| Formula | Space group | Case | Functional | Remark | Result | expt. |
|---|---|---|---|---|---|---|
| SnPtS3Te | P3m1 | +1.6% uniaxial strain along [11-20], other dimensions held | rev-vdW-DF2 | - | electronic density of states near the Fermi level (within about 0.2 eV) 0.383 states/eV per atom; strain energy E_s 1.438 meV/atom; σ_uniaxial (tensile > 0) 1.530 GPa | - |
| tetragonal Hg-Ga-Al compound HgGa6Al | #123 | pressurized to 10 GPa | GGA-PBEsol | doubtful | electronic density of states near the Fermi level (within about 0.2 eV) 0.306 states/eV per atom | - |
| NiAlSn | F-43m | - | mBEEF | - | electronic density of states near the Fermi level (within about 0.2 eV) 0.318 states/eV per atom; avg. Fermi velocity v_F 10.14 10⁵ m/s | - |
| cubic Pd-Cd compound PdCd | #221 | at the lattice parameters of PdIn | MVS | - | electronic density of states near the Fermi level (within about 0.2 eV) 0.392 states/eV per atom | - |
| Nb2TiMo | P4/mmm | on the lattice of Nb2WMo | LDA | - | electronic density of states near the Fermi level (within about 0.2 eV) 1.319 states/eV per atom; avg. Fermi velocity v_F 4.114 10⁵ m/s | - |
| tetragonal Tl2NbBr2I4 | #139 | at the lattice parameters of Cs2NbBr2I4 | HSE | doubtful: a missing or small moment may come from starting with too little spin, or none | electronic density of states near the Fermi level (within about 0.2 eV) 0.431 states/eV per atom | - |
| trigonal indium telluride (InTe2) | #164 | - | HSEsol | - | electronic density of states near the Fermi level (within about 0.2 eV) 0.498 states/eV per atom; avg. Fermi velocity v_F 8.330 10⁵ m/s | - |
| orthorhombic Ba-Sr-Au compound BaSrAu3 | #38 | - | SOGGA | - | electronic density of states near the Fermi level (within about 0.2 eV) 0.465 states/eV per atom | - |
| hexagonal barium gold phosphide (BaAuP) | #187 | +1.5% strain along [0001], no Poisson relaxation | r²SCAN | - | electronic density of states near the Fermi level (within about 0.2 eV) 0.103 states/eV per atom; strain energy E_s 1.486 meV/atom; σ_uniaxial (tensile > 0) 1.414 GPa | - |
| trigonal Ta-Cr compound Ta5Cr | #164 | - | r²SCAN | - | electronic density of states near the Fermi level (within about 0.2 eV) 1.107 states/eV per atom | - |
| tetragonal platinum indium germanide (Pt5InGe) | #123 | +1.5% (001) biaxial strain, out-of-plane dimension fixed | r2SCAN-L | - | electronic density of states near the Fermi level (within about 0.2 eV) 0.490 states/eV per atom | - |
| tetragonal Mn-Cd compound MnCd2 | #123 | - | LDA | not the ground state | electronic density of states near the Fermi level (within about 0.2 eV) 0.832 states/eV per atom; avg. Fermi velocity v_F 4.152 10⁵ m/s; electron spin polarization in an energy window around E_F -47.02 %; maximum site-projected spin moment 3.129 μB | - |
| FeIr2Al3 | P4/mmm | - | AM05 | doubtful: the average over energy may be far from the value at the Fermi level itself, and can even change the other way | electronic density of states near the Fermi level (within about 0.2 eV) 0.524 states/eV per atom | - |
| monoclinic Rh-Pt compound Rh2Pt5 | #12 | - | r²SCAN | - | electronic density of states near the Fermi level (within about 0.2 eV) 1.787 states/eV per atom | - |
| BaAgCl6 | R-3m | - | LAK | - | electronic density of states near the Fermi level (within about 0.2 eV) 0.327 states/eV per atom | - |
| L12 TiAl3 | #221 | - | r2SCAN+SOC | - | electronic density of states near the Fermi level (within about 0.2 eV) 0.557 states/eV per atom | - |
| tetragonal U-Ni-Sn compound UNiSn2 | #129 | - | BEEF-vdW | not the ground state | electronic density of states near the Fermi level (within about 0.2 eV) 1.194 states/eV per atom; electron spin polarization in an energy window around E_F 47.30 %; maximum site-projected spin moment 2.296 μB | - |
| orthorhombic Zn-Sn-Bi compound ZnSnBi2 | #59 | ε_[001] = -1%, uniaxial | HSE | - | electronic density of states near the Fermi level (within about 0.2 eV) 0.377 states/eV per atom | - |
| orthorhombic Rh-Ni-Ag-Ti compound RhNiAgTi3 | #38 | - | BEEF-vdW | - | electronic density of states near the Fermi level (within about 0.2 eV) 1.420 states/eV per atom | - |
| cubic perovskite BaNbO3 | Pm-3m | +1% biaxial strain in the (110) plane | GGA-PBEsol | - | electronic density of states near the Fermi level (within about 0.2 eV) 0.247 states/eV per atom; strain energy E_s 2.385 meV/atom; mean biaxial stress (tension positive) 3.096 GPa | - |
| rhombohedral copper chromium sulfide (CuCrS2) | #160 | - | GGA-PBEsol | - | electronic density of states near the Fermi level (within about 0.2 eV) 0.476 states/eV per atom; avg. Fermi velocity v_F 3.373 10⁵ m/s; electron spin polarization in an energy window around E_F 90.84 %; maximum site-projected spin moment 2.897 μB | ordered moment = 2.37 μB (for Cr, by neutron diffraction) |
| Ca2YO3 | P-3m1 | - | HISS | - | electronic density of states near the Fermi level (within about 0.2 eV) 0.155 states/eV per atom; arithmetic mean of the Voigt and Reuss shear moduli 92.28 GPa; Young's modulus E in the Hill approximation 226.0 GPa; C11 255.1 GPa; C12 73.10 GPa; C13 80.07 GPa | - |
| NbPtSe2Te2 | - | sheet | optB86b-vdW | - | electronic density of states near the Fermi level (within about 0.2 eV) 0.608 states/eV per atom | - |
| MgZr4Co5 | P4/mmm | - | MS1 | doubtful | electronic density of states near the Fermi level (within about 0.2 eV) 0.539 states/eV per atom; maximum site-projected spin moment 1.474 μB | - |
| rhombohedral Ni-Cu compound NiCu6 | #148 | - | PBEsol+SOC | - | electronic density of states near the Fermi level (within about 0.2 eV) 0.381 states/eV per atom | - |
| orthorhombic V-Cu-Ag compound V6Cu3Ag | #38 | - | r²SCAN | - | electronic density of states near the Fermi level (within about 0.2 eV) 0.753 states/eV per atom | - |
| cubic Ta-Co compound TaCo2 | #227 | - | r²SCAN | - | electronic density of states near the Fermi level (within about 0.2 eV) 0.778 states/eV per atom; electron spin polarization in an energy window around E_F 24.42 %; maximum site-projected spin moment 1.502 μB | - |
| Pt2MnGa | Fm-3m | - | r²SCAN | - | electronic density of states near the Fermi level (within about 0.2 eV) 0.451 states/eV per atom; avg. Fermi velocity v_F 7.491 10⁵ m/s; electron spin polarization in an energy window around E_F -17.61 %; maximum site-projected spin moment 4.039 μB | - |
| PtSn4 | Ccce | +0.75% shear strain between [010] and [001] | r²SCAN | - | electronic density of states near the Fermi level (within about 0.2 eV) 0.284 states/eV per atom; strain energy E_s 0.126 meV/atom; shear component of the stress tensor 0.201 GPa | - |
| trigonal tin indium telluride (Sn2In2Te5) | #164 | - | rev-vdW-DF2 | - | electronic density of states near the Fermi level (within about 0.2 eV) 0.282 states/eV per atom | - |
| C54 TiGe2 | #70 | +1% (010) biaxial strain, out-of-plane dimension fixed | r²SCAN | - | electronic density of states near the Fermi level (within about 0.2 eV) 0.345 states/eV per atom; strain energy E_s 3.608 meV/atom; mean biaxial stress (tension positive) 3.498 GPa | - |
| cubic Mn-Pt compound Mn3Pt | #223 | - | LDA | not the ground state | electronic density of states near the Fermi level (within about 0.2 eV) 1.585 states/eV per atom; electron spin polarization in an energy window around E_F 11.11 %; maximum site-projected spin moment 0.197 μB | Mn3Pt (Cu3Au type, Pm-3m): ordered moment = 3 μB (for Mn, 77 K, atomically ordered) |